First-principles data

Experiment gives In0.5Ga1.5O3 (alloy, monoclinic beta-Ga2O3 type (dominant), C2/m) a band gap of 4.55 eV (film). PBE+D3(BJ) gives ordered In$_{0.5}$Ga$_{1.5}$O$_{3}$ (R3, no. 146) (uniaxial [0001] strain of +2.4%) a computed bandgap of 1.68 eV.

PBEsol predicts that MoTaNbC3 (P3m1) has a computed bandgap of 0.00 eV.

HSE06 gives rubidium bismuth oxide (RbBiO$_{2}$) (R$\bar{3}$m, no. 166) a computed bandgap of 1.70 eV.

GW (G₀W₀@PBE) predicts that ordered Mg$_{0.5}$Cd$_{0.5}$Sn$_{0.5}$Ge$_{0.5}$O$_{3}$ (R3, no. 146) ((0001) biaxial strain, ε = +3%) has a computed bandgap of 2.73 eV.

r2SCAN gives Ca$_{2}$ClSb (P3m1, no. 156) a computed bandgap of 1.69 eV.

PBE0@PBE predicts that indium gallium aluminum phosphide (InGa$_{3}$Al$_{2}$P$_{6}$) (P$\bar{4}$m2, no. 115) ((110) biaxial strain, ε = -2%) has a computed bandgap of 2.55 eV.

PBE predicts that Ge$_{2}$N$_{2}$O (Imm2, no. 44) has a computed bandgap of 2.47 eV.

Experimentally, unstrained KBr (Fm-3m) has a band gap of 7.5 eV. GW (G₀W₀@PBE) predicts that potassium bromide (KBr) (Fm$\bar{3}$m, no. 225) (lattice fixed to that of RbBr) has a computed bandgap of 6.90 eV.